We ran DFT-PBE on YInN2 in P3m1 and found that its calculated lowest direct bandgap is 1.421 eV.
When InSbTe3 in Cc is calculated with DFT-PBE, the calculated lowest direct bandgap is 0.715 eV.
We ran HSE06@PBE on Mg2ZnCl6 in C2/m and found that its calculated lowest direct bandgap is 6.039 eV.
When Sc3InGa2N6 in Cm (-1.5% biaxial strain in the (001) plane) is calculated with DFT-PBEsol, the calculated lowest direct bandgap is 1.455 eV.
When ordered Hf0.5Zr0.5O2 in P-4m2 ((001) plane strained biaxially by +2.4%) is calculated with GW (G0W0@LDA), the calculated lowest direct bandgap is 5.677 eV.
When AlB2N3 in C2/m (at 0.5 GPa) is calculated with HSE06@PBE, the calculated lowest direct bandgap is 4.440 eV.
When HfGeO4 in Cmmm is calculated with TPSS, the calculated lowest direct bandgap is 1.621 eV.
We ran PBE0@PBE on GeF2 in Pnma and found that its calculated lowest direct bandgap is 6.330 eV.
When Cs2SnBr2I4 in Imm2 (-0.8% uniaxial strain along [001]) is calculated with HSE06@PBE, the calculated lowest direct bandgap is 1.251 eV. Experiment gives Cs2SnBr2I4 (alloy, Fm-3m) an optical gap of 1.4 eV (film, UV-vis-NIR absorption edge).
We ran GFN1-xTB (tight binding) on 2H-WSe2 ((0001) plane strained biaxially by +2%) and found that its calculated lowest direct bandgap is 1.691 eV. Measurements on unstrained WSe2 (2H, P63/mmc) find a smallest direct gap of 1.78 eV (single crystal, 117 K, A exciton series limit, n = 2 to 5, thickness above 200 nm, exciton absorption series).
We ran DFT-r2SCAN on orthorhombic La2Ti2O7 in Cmc21 and found that its calculated lowest direct bandgap is 3.519 eV. In experiments on La2Ti2O7 (P21), the optical gap is 4.0 eV.
We ran SCAN on GaAlO3 in R-3 and found that its calculated lowest direct bandgap is 4.912 eV. When GaAlO3 (alloy, R-3c) is measured, the band gap is 6.45 eV (film, XPS energy-loss onset).
We ran HSE06@PBE on Ga5AlAs6 in Cm and found that its calculated lowest direct bandgap is 1.328 eV.
We ran DFT-HSE06 on hexagonal Ge2Sb2Te5 in P-3m1 and found that its calculated lowest direct bandgap is 0.640 eV. In experiments on it, the optical gap is 0.5 eV (hexagonal).
When ordered Mg0.2Zn0.8O in Imm2 (+2.4% axial strain in the [010] direction) is calculated with GLLB-SC, the calculated lowest direct bandgap is 2.869 eV. Experiment gives Mg0.2Zn0.8O (alloy, Fm-3m) a smallest direct gap of 4.73 eV (film, abstract says band gap).
When LaSc3N4 in Cmmm (lattice fixed to that of YSc3N4) is calculated with PBE0, the calculated lowest direct bandgap is 1.325 eV.
When LaYO3 in P3m1 (+4.5% biaxial strain in the (10-10) plane) is calculated with mBJ, the calculated lowest direct bandgap is 4.883 eV.
We ran PBEsol0 on ordered In0.5Al0.5P in P-4m2 ((001) plane strained biaxially by -1.5%) and found that its calculated lowest direct bandgap is 3.218 eV. Experimentally, In0.5Al0.5P (zincblende random alloy, F-43m) has a smallest direct gap of 2.6 eV (film, low-temperature optical absorption).
We ran HSE06@PBE on ZnSe and found that its calculated lowest direct bandgap is 2.294 eV. Experimentally, ZnSe (F-43m) has a band gap of 2.82 eV (zincblende, 0 K).
When ordered Mg0.5Zn0.5O in P3m1 (+1.6% axial strain in the [0001] direction) is calculated with WC, the calculated lowest direct bandgap is 1.585 eV. When Mg0.5Zn0.5O (alloy, P63mc) is measured, the band gap is 4.5 eV (film).
When an atomically thin sheet of ordered W0.5Mo0.5S2 (+1.5% in-plane uniaxial strain perpendicular to the shortest lattice vector, other dimensions fixed) is calculated with HSE06@PBE, the calculated lowest direct bandgap is 2.322 eV.
When ordered Sc0.5Al0.5N in P4/mmm (-1% axial strain in the [100] direction) is calculated with B3LYP, the calculated lowest direct bandgap is 2.228 eV.
When HfSn3O8 in I-42m is calculated with DFT (LDA), the calculated lowest direct bandgap is 1.913 eV.
We ran DFT-HSE06 on Ge2HfTiO6 in Fm-3m and found that its calculated lowest direct bandgap is 2.954 eV.